- In3Ga2AlN6 (Cm), Hg replacing Ga (site 1 of 2), 1 in every 6 substituted: GGA-PBE (remark: doubtful) total magnetic moment per cell 0.481 μB, largest atomic spin magnetic moment 0.091 μB
- B1 TiC, (001) surface, film 12.9 angstroms in thickness: BLYP work function 4.26 eV; vs expt.: work function 3.8 eV ((001) face, experiment quoted from Oshima et al.)
- RbAu4In2 (I4/mcm), neutral missing In atom, simulation box of 28 atoms: r²SCAN avg. 1NN radial relaxation around the defect (+ outward, − inward) -0.025 Å, maximum displacement of a host atom from its unrelaxed position 0.093 Å
- In4AlP2As3 (I-4m2), (100) surface, film 4.2 angstroms in thickness: r2SCAN+D3(BJ) (remark: doubtful: it includes the strain energy of another functional's geometry) E_surf 0.67 J m-2
- Ga2TeSe, freestanding sheet: GGA-PBEsol cell length a 3.907 Å, ⟨d_NN⟩ 2.504 Å, z_max − z_min of the atomic positions 4.893 Å, average distance from Se to its 3 nearest neighbors 2.515 Å
- Fe6Sn3SiGe2 (P3m1): LAK magnetic moment per atom 1.15 Bohr magnetons per atom
- CaSnO2 (P4mm): GGA-PBEsol cell length a 3.922 Å, c lattice constant 4.547 Å, density ρ 4.529 g/cm³, ⟨d_NN⟩ 2.191 Å, average distance from Ca to its 4 nearest neighbors 2.241 Å
- AgCu2Sn (P-6m2), (11-20) surface, 6.1 Å film: DFT-LDA (remark: doubtful: the cells may differ in a second way, such as a distortion that only some of them made, so their differences needn't come from the stated change) E_surf 1.08 J m-2
- TiSiC2 (P63mc), neutral C on the Si site, simulation box of 32 atoms: revPBE calculated largest eigenvalue gap in the neighborhood of the Fermi level 0.799 eV, calculated electronic gap between occupied and empty levels 0.799 eV
- SrPbNb2O6 (Fm-3m): r²SCAN DOS within ~0.4 eV of E_F 0.316 states/eV per atom
- AlGaS2Te (Imm2), Bi replacing Te (next to 2 Ga), 1 in every 6 substituted: AM05 (remark: doubtful: it includes the strain energy of another functional's geometry) substitution energy E_sub 1.25 eV
- Ga6TeSe2S3, freestanding sheet: r²SCAN (remark: doubtful) ionization energy 6.26 eV